Calculated properties

* BAl6P2As5 (Imm2): HSE calculated band gap 1.5 eV
* Mg3Pd4Al2 (P-3m1): revTPSS DOS within ~0.2 eV of E_F 0.360 states/eV per atom
* Ta12RhAuSb2 (Pmm2), -0.8% biaxial strain in the (001) plane: r2SCAN+SOC volume 18 Å³ per atom
* Cs2Rb2AgAuP2 (C2), +3.6% shear strain between [010] and [100]: HSE calculated band gap 1.6 eV
* Sc6CoNi (Pmmm): BEEF-vdW DOS within ~0.2 eV of E_F 1.482 states/eV per atom, spin polarization near the Fermi level -2.50 %, maximum local spin moment 0.445 Bohr magnetons
* rhombohedral perovskite BiAlO3, +1.2% uniaxial strain along [11-20]: GGA-PBEsol (remark: doubtful) hole conductivity effective mass (directional harmonic mean) 1.497 m_0
* HfTiZr2S8 (C2): rev-vdW-DF2 volume 21 Å³ per atom
* NbIr (P4/mmm), +1% uniaxial strain along [001]: r²SCAN DOS within ~0.2 eV of E_F 0.796 states/eV per atom, average v_F 6.383 10⁵ m/s, uniaxial stress (+ tensile, − compressive) 3.405 GPa
* Cu5Hg (Cmmm): GGA-PBEsol bulk elastic modulus 149 GPa
* Cu5Zn4Al (P4/mmm): r²SCAN ΔH_f -0.1 eV atom⁻¹
* HfZrSiP (P-6m2): r²SCAN DOS within ~0.2 eV of E_F 0.588 states/eV per atom, modulus of rigidity (Hill average) 64.64 GPa, VRH-averaged elastic modulus E 166.1 GPa, single-crystal elastic constant C11 168.7 GPa, single-crystal elastic constant C12 90.12 GPa, single-crystal elastic constant C13 106.3 GPa
* ZrPt5Cu2 (I4/mmm): r²SCAN bulk elastic modulus 224 GPa
* PtAgF6 (R-3): r²SCAN DOS within ~0.2 eV of E_F 1.016 states/eV per atom
* ordered TiFeRhGa0.5Al0.5 (P-4m2): GGA-PBEsol modulus of rigidity (Hill average) 116.8 GPa, VRH-averaged elastic modulus E 297.0 GPa, single-crystal elastic constant C11 373.5 GPa, single-crystal elastic constant C12 134.4 GPa, single-crystal elastic constant C13 141.5 GPa, single-crystal elastic constant C33 366.9 GPa
* BaCoZnAl (R3m): vdW-DF volume 24 Å³ per atom
* NiO2F (C222_1): HSE (remark: without LO-TO splitting) ω_max(Γ) 1180 cm-1
* ordered Mg0.25Cd0.25Zn0.5O (I-4m2): r²SCAN ΔH_f -1.8 eV atom⁻¹
* ordered PbSe0.75Te0.25 (Pmmm): HSE (remark: doubtful: it includes the strain energy of another functional's geometry) ΔE relative to the Imm2 configuration -1.577 meV atom⁻¹
* FePd2Ni5 (I4/mmm), at 1.5 GPa: DFT-LDA volume 11 Å³ per atom
* Pb2HgTe3 (Immm): MACE-MPA-0 (machine-learned potential) volume 33 Å³ per atom
* CdZnSnO4 (P2/m): GGA-PBEsol electron effective mass m* 0.16 m_0
* lutetium disilicate (Fd-3m), on the lattice of Sc2Si2O7: HSE06+BSE (remark: doubtful) binding energy of the first direct exciton 1.205 eV, energy of the lowest optically active exciton 6.227 eV, index of refraction at 589 nm (excitons included) 1.994 [experiment: Lu2Si2O7 (C2/m): refractive index = 1.74 (Ce-doped)]
* MgSnS2 (Pmmm): MACE-MPA-0 (machine-learned potential) volume 22 Å³ per atom
* Fe6CoMn2Ni3 (P4mm): GGA-PBEsol (remark: doubtful) volume 11 Å³ per atom
* Be3HgSe4 (P-43m): GFN1-xTB (tight binding) modulus of rigidity (Hill average) 47.71 GPa, VRH-averaged elastic modulus E 117.7 GPa, single-crystal elastic constant C11 118.3 GPa, single-crystal elastic constant C12 51.51 GPa, single-crystal elastic constant C44 60.57 GPa, ν_VRH 0.234
* tungsten(IV) sulfide (P-6m2), +0.75% biaxial strain in the (0001) plane: LC-ωPBE calculated band gap 5.6 eV [experiment: WS2 (P-6m2): optical gap = 1.97 eV (film, 1 layer, optical absorption edge)]
* Nb6NiAu (Pm-3): SevenNet-l3i5 (machine-learned potential) longitudinal wave speed c_L in a polycrystal 5.106 km/s, shear sound speed (polycrystalline) 2.202 km/s, Debye temperature (elastic) 285.7 K
* Ta4Ir3 (P6/mmm): MACE-MPA-0 (machine-learned potential) volume 17 Å³ per atom
* CsNa2Bi (Pmmn): GGA-PBEsol (remark: without LO-TO splitting) ω_max(Γ) 180 cm-1
* HgIn4Sb4Se (R3m): PBE0 calculated band gap 0.7 eV
* cadmium monoxide (Fm-3m): WC DOS within ~0.2 eV of E_F 0.235 states/eV per atom, average v_F 2.312 10⁵ m/s
* Ni2AuIn (P4/mmm), +0.75% biaxial strain in the (100) plane: GGA-PBEsol volume 14 Å³ per atom